DFT results

## CNNbTa (P4/mmm, tetragonal), (001) biaxial strain, ε = -1.2%
r²SCAN results
lattice constant a: 3.099 angstrom
c-axis lattice parameter: 4.471 angstrom
theoretical density: 11.60 g/cm3
average distance from each atom to its closest neighbor: 2.191 angstrom
smallest first-neighbour distance of niobium: 2.191 angstrom
d<sub>max</sub> from Nb to its first coordination shell: 2.236 angstrom

## Ga3PNSb (Imm2)
PBE results
lattice constant a: 3.736 angstrom
cell parameter along the b axis: 3.897 angstrom
c-axis lattice parameter: 16.50 angstrom
theoretical density: 5.196 g/cm3
average distance from each atom to its closest neighbor: 2.273 angstrom

## Cu2NiSn (Amm2), -2% biaxial strain in the (001) plane
PBEsol results
lattice constant a: 4.167 angstrom
cell parameter along the b axis: 5.321 angstrom
c-axis lattice parameter: 9.436 angstrom
theoretical density: 9.665 g/cm3
average distance from each atom to its closest neighbor: 2.551 angstrom
smallest first-neighbour distance of tin: 2.605 angstrom

## 10H-carborundum (P3m1, trigonal), uniaxial [0001] strain of +2%
PBEsol results
lattice constant a: 3.073 angstrom
c-axis lattice parameter: 25.68 angstrom
theoretical density: 3.171 g/cm3
average distance from each atom to its closest neighbor: 1.889 angstrom
smallest first-neighbour distance of silicon: 1.889 angstrom
d<sub>max</sub> from Si to its first coordination shell: 1.922 angstrom
experiment: unstrained SiC (10H, P3m1): a = 3.08, c = 25.18 Å; unstrained SiC (phase not stated): density 3.21 g/cm³ (300 K)

## GeBi2Sb2Te7 (P-3m1)
rev-vdW-DF2 results
lattice constant a: 4.346 angstrom
c-axis lattice parameter: 23.84 angstrom
theoretical density: 6.929 g/cm3
average distance from each atom to its closest neighbor: 3.060 angstrom

## Al<sub>2</sub>AsSb (R3m, rhombohedral), (0001) biaxial strain, ε = +0.8%
PBE results
lattice constant a: 4.264 angstrom
c-axis lattice parameter: 20.69 angstrom
theoretical density: 3.833 g/cm3
average distance from each atom to its closest neighbor: 2.549 angstrom
smallest first-neighbour distance of aluminum: 2.489 angstrom
d<sub>max</sub> from Al to its first coordination shell: 2.691 angstrom

## Ti2Nb2CN3 (Pmmm), -1% biaxial strain in the (100) plane
PBEsol results
lattice constant a: 3.075 angstrom
cell parameter along the b axis: 4.267 angstrom
c-axis lattice parameter: 6.073 angstrom
theoretical density: 6.993 g/cm3
average distance from each atom to its closest neighbor: 2.134 angstrom
smallest first-neighbour distance of niobium: 2.133 angstrom

## Ti2C (R-3m), -0.5% biaxial strain in the (10-10) plane
PBEsol results
lattice constant a: 3.057 angstrom
c-axis lattice parameter: 14.23 angstrom
theoretical density: 4.680 g/cm3
average distance from each atom to its closest neighbor: 2.093 angstrom
smallest first-neighbour distance of titanium: 2.093 angstrom
d<sub>max</sub> from Ti to its first coordination shell: 2.100 angstrom

## O<sub>6</sub>RuSnSr<sub>2</sub> (P4/mmm, tetragonal), under 4 GPa
PBE results
remark: not the ground state
lattice constant a: 3.983 angstrom
c-axis lattice parameter: 8.123 angstrom
theoretical density: 6.326 g/cm3
average distance from each atom to its closest neighbor: 2.154 angstrom
smallest first-neighbour distance of oxygen: 1.992 angstrom
d<sub>max</sub> from O to its first coordination shell: 2.063 angstrom

## AgCo<sub>4</sub>FeO<sub>8</sub> (R3m, rhombohedral)
PBE+U results
lattice constant a: 5.865 angstrom
c-axis lattice parameter: 14.75 angstrom

## AsGaIn<sub>4</sub>P<sub>4</sub> (Cm, monoclinic), (001) biaxial strain, ε = +2%
PBEsol results
lattice constant a: 21.88 angstrom
cell parameter along the b axis: 4.201 angstrom
c-axis lattice parameter: 5.707 angstrom
theoretical density: 4.788 g/cm3
average distance from each atom to its closest neighbor: 2.497 angstrom
smallest first-neighbour distance of arsenic: 2.608 angstrom

## Ga<sub>6</sub>WZr (C2/m, monoclinic), (010) biaxial strain, ε = -1%
PBE results
lattice constant a: 9.546 angstrom
cell parameter along the b axis: 3.899 angstrom
c-axis lattice parameter: 7.605 angstrom
theoretical density: 8.856 g/cm3
average distance from each atom to its closest neighbor: 2.705 angstrom
smallest first-neighbour distance of tungsten: 2.674 angstrom

## TlSe-type InGaSe2 (I4/mcm)
r²SCAN results
lattice constant a: 8.118 angstrom
c-axis lattice parameter: 6.331 angstrom
theoretical density: 5.452 g/cm3
average distance from each atom to its closest neighbor: 2.617 angstrom
smallest first-neighbour distance of selenium: 2.434 angstrom
d<sub>max</sub> from Se to its first coordination shell: 2.434 angstrom
experiment: a = 8.051, c = 6.317 Å (X-ray diffraction)

## stannous sulfide, 2D slab
LDA results
lattice constant a: 4.000 angstrom
cell parameter along the b axis: 4.030 angstrom
average distance from each atom to its closest neighbor: 2.540 angstrom
thickness t measured between outermost atomic centres: 2.866 angstrom

## lanthanum lutetium oxide (P3m1, trigonal), (0001) biaxial strain, ε = +1.5%
PBE results
lattice constant a: 3.842 angstrom
c-axis lattice parameter: 17.62 angstrom
theoretical density: 8.001 g/cm3
average distance from each atom to its closest neighbor: 2.336 angstrom
smallest first-neighbour distance of oxygen: 2.168 angstrom
d<sub>max</sub> from O to its first coordination shell: 3.140 angstrom

## Si5Ge3 (P-43m), +2.4% biaxial strain in the (111) plane
PBE results
lattice constant a: 5.640 angstrom
theoretical density: 3.319 g/cm3
average distance from each atom to its closest neighbor: 2.413 angstrom
smallest first-neighbour distance of germanium: 2.424 angstrom
d<sub>max</sub> from Ge to its first coordination shell: 2.462 angstrom
out-of-plane strain ε<sub>⊥</sub> for the (111) orientation: -0.833 %

## B<sub>2</sub>CoMn (Pmn2<sub>1</sub>, orthorhombic)
PBEsol results
lattice constant a: 3.010 angstrom
cell parameter along the b axis: 5.220 angstrom
c-axis lattice parameter: 3.974 angstrom
theoretical density: 7.206 g/cm3
average distance from each atom to its closest neighbor: 1.959 angstrom
smallest first-neighbour distance of cobalt: 2.081 angstrom

## Ba<sub>2</sub>O<sub>6</sub>SnTi (Fm-3m, cubic), under 3 GPa
r²SCAN results
lattice constant a: 8.086 angstrom
theoretical density: 6.749 g/cm3
average distance from each atom to its closest neighbor: 2.161 angstrom
smallest first-neighbour distance of barium: 2.859 angstrom
d<sub>max</sub> from Ba to its first coordination shell: 2.859 angstrom
change in cell volume: -1.688 %

## CoPtNi2Al4 (I4/mmm)
PBE results
lattice constant a: 5.934 angstrom
c-axis lattice parameter: 5.809 angstrom
theoretical density: 7.782 g/cm3
average distance from each atom to its closest neighbor: 2.552 angstrom
smallest first-neighbour distance of cobalt: 2.552 angstrom
d<sub>max</sub> from Co to its first coordination shell: 2.552 angstrom

## KYAg8 (C2/m), -3% biaxial strain in the (001) plane
PBE results
lattice constant a: 13.31 angstrom
cell parameter along the b axis: 4.388 angstrom
c-axis lattice parameter: 8.167 angstrom
theoretical density: 7.224 g/cm3
average distance from each atom to its closest neighbor: 2.843 angstrom
smallest first-neighbour distance of yttrium: 3.076 angstrom

## Mg10AlAs (Amm2)
PBEsol results
lattice constant a: 10.18 angstrom
cell parameter along the b axis: 3.185 angstrom
c-axis lattice parameter: 15.70 angstrom
theoretical density: 2.251 g/cm3
average distance from each atom to its closest neighbor: 2.996 angstrom
smallest first-neighbour distance of magnesium: 2.899 angstrom

## Pb3HfZrTiO9 (P3m1)
r²SCAN results
lattice constant a: 5.767 angstrom
c-axis lattice parameter: 7.162 angstrom
theoretical density: 8.719 g/cm3
average distance from each atom to its closest neighbor: 2.080 angstrom
smallest first-neighbour distance of titanium: 1.909 angstrom

## Al<sub>2</sub>InP<sub>3</sub> (P3m1, trigonal), under 6 GPa
PBE results
lattice constant a: 3.902 angstrom
c-axis lattice parameter: 9.587 angstrom
theoretical density: 3.438 g/cm3
average distance from each atom to its closest neighbor: 2.354 angstrom
smallest first-neighbour distance of aluminum: 2.315 angstrom
d<sub>max</sub> from Al to its first coordination shell: 2.366 angstrom

## AgCuO (Cmme, orthorhombic)
PBE results
lattice constant a: 6.045 angstrom
cell parameter along the b axis: 7.533 angstrom
c-axis lattice parameter: 4.145 angstrom
theoretical density: 6.595 g/cm3
average distance from each atom to its closest neighbor: 1.937 angstrom
smallest first-neighbour distance of copper: 1.829 angstrom

## GeO2 (C2221), -1% biaxial strain in the (001) plane
PBEsol results
lattice constant a: 4.984 angstrom
cell parameter along the b axis: 8.936 angstrom
c-axis lattice parameter: 8.659 angstrom
theoretical density: 3.604 g/cm3
average distance from each atom to its closest neighbor: 1.738 angstrom
smallest first-neighbour distance of oxygen: 1.725 angstrom
experiment: unstrained GeO2 (phase not stated): density 4.3 g/cm³

## FeCo7 (Fmmm), -1% biaxial strain in the (010) plane
PBE results
lattice constant a: 4.944 angstrom
cell parameter along the b axis: 7.145 angstrom
c-axis lattice parameter: 9.909 angstrom
theoretical density: 8.889 g/cm3
average distance from each atom to its closest neighbor: 2.453 angstrom
smallest first-neighbour distance of iron: 2.472 angstrom

## hafnium zirconate (Pc, monoclinic), uniaxial [010] strain of +1%
PBE results
lattice constant a: 5.096 angstrom
cell parameter along the b axis: 5.127 angstrom
c-axis lattice parameter: 5.283 angstrom
theoretical density: 8.029 g/cm3
average distance from each atom to its closest neighbor: 2.082 angstrom
smallest first-neighbour distance of zirconium: 2.043 angstrom

## C<sub>3</sub>Fe<sub>17</sub>Tb<sub>2</sub> (R-3m, rhombohedral)
PBE results
lattice constant a: 8.621 angstrom
c-axis lattice parameter: 12.49 angstrom

## LaBiAl2O6 (I-42m)
PBE results
lattice constant a: 5.371 angstrom
c-axis lattice parameter: 7.683 angstrom
theoretical density: 7.461 g/cm3
average distance from each atom to its closest neighbor: 2.037 angstrom
smallest first-neighbour distance of bismuth: 2.475 angstrom
d<sub>max</sub> from Bi to its first coordination shell: 2.942 angstrom

## LuDyFe4 (F-43m)
PBEsol results
lattice constant a: 7.030 angstrom
theoretical density: 10.72 g/cm3
average distance from each atom to its closest neighbor: 2.628 angstrom

## Cd2AsI (P-6m2)
r²SCAN results
lattice constant a: 4.166 angstrom
c-axis lattice parameter: 7.304 angstrom
theoretical density: 6.454 g/cm3
average distance from each atom to its closest neighbor: 2.921 angstrom

## GeNi<sub>6</sub>Si<sub>5</sub> (Pmm2, orthorhombic)
PBEsol results
lattice constant a: 3.022 angstrom
cell parameter along the b axis: 3.265 angstrom
c-axis lattice parameter: 14.08 angstrom
theoretical density: 6.753 g/cm3
average distance from each atom to its closest neighbor: 2.323 angstrom